Simulation summary

Formula; Space group; Case; measured; Method; Remark; Volume [Å³/atom]
ordered HfSe₀.₇₅S₁.₂₅; #8; Cm chemical order, 50% hetero-pairs; -; PBEsol+D3(BJ); -; 21
GeSi5N8; Pm; -3% biaxial strain in the (001) plane; -; GFN1-xTB (tight binding); -; 11
Hg₅Cd₂Te₇; #160; -; -; WC; -; 35
Al₄La; #139; -; -; DFT-PBE; -; 21
Zn₂KRbF₆; #225; -; -; DFT-PBE; -; 14
hcp rhodium metal; -; pressurized to 6 GPa; Rh (Fm-3m) at ambient pressure: volume 13.75 Å³/atom (diffraction); DFT-PBEsol; -; 13
zinc phosphide (Zn₃P₂); #206; -; Zn3P2 (P42/nmc): volume 18.59 Å³/atom (diffraction); PET-MAD-S 1.6+D3(BJ) (machine-learned potential); -; 18
NbCu₂KSe₄; #40; -2.4% isotropic strain within the (001) plane; unstrained NbCu2KSe4 (Ama2): volume 25.42 Å³/atom (diffraction); DFT-PBE; -; 26
Sn₂CSi; #115; -; -; LAK; -; 22
yttrium scandate (YScO₃); #156; -; -; DFT-PBE; -; 13
Sn₂Cu₅Ag; #6; -; -; DFT-PBEsol; -; 15
B₃NP₂; #156; +0.75% uniaxial deformation along [112̄0]; -; PET-OMAD-S (machine-learned potential); -; 10
Fe7Pt8Ni; Cmmm; -; -; PET-OMat-S (machine-learned potential); -; 13
ilmenite MnCoO₃; -; +1.6% isotropic strain within the (0001) plane; -; MACE-MPA-0 (machine-learned potential); not the ground state; 11
B20 chromium monosilicide; -; -; volume 12.33 Å³/atom (diffraction); CHGNet 0.3.0 (machine-learned potential); -; 12
In₃PAs₂; #119; -; -; DFT-PBE; -; 29
Pb4Sn3S5Se2; R3m; -2% biaxial strain in the (0001) plane; -; DFT-PBE; -; 26
ThB12; Fm-3m; +2.4% biaxial strain in the (111) plane; -; CHGNet 0.3.0 (machine-learned potential); -; 9
AuZr2; I4/mmm; -; volume 20.52 Å³/atom (diffraction); DFT-PBE; -; 21
Ta₄Ni₂K₂O₁₃; #12; -; -; PBE+U; -; 14
AgLiB₂Si₂; #164; -; -; SCAN; -; 13
cubic SrHfO3; Pm-3m; -; -; DFT (LDA); -; 13
face-centered cubic platinum; -; -; volume 15.08 Å³/atom (diffraction); DFT (r2SCAN); -; 15
Mn2OTe; Pmm2; -; -; DFT-PBEsol; -; 17
AgCuIn2; P4mm; -; -; rev-vdW-DF2; -; 20
MoCrN₂; #8; +1.2% isotropic strain within the (100) plane; -; SevenNet-l3i5 (machine-learned potential); -; 9
Cu₄RbTe₃; #123; +4.5% isotropic strain within the (001) plane; -; DFT-PBEsol; -; 23
GaAlAsSb; R3m; -; -; DFT-PBE; -; 27
Au₂P₃; #12; pressurized to 4.5 GPa; Au2P3 (C2/m) at ambient pressure: volume 18.77 Å³/atom (diffraction); DFT (LDA); -; 17
AlInPSb; #25; +2% isotropic strain within the (001) plane; -; DFT (r2SCAN); -; 28
TiSi₂N₄; #122; -; -; PET-OMat-S (machine-learned potential); -; 11
CuAl₂; #123; -; CuAl2 (I4/mcm): volume 14.96 Å³/atom (diffraction); MACE-MPA-0 (machine-learned potential); -; 17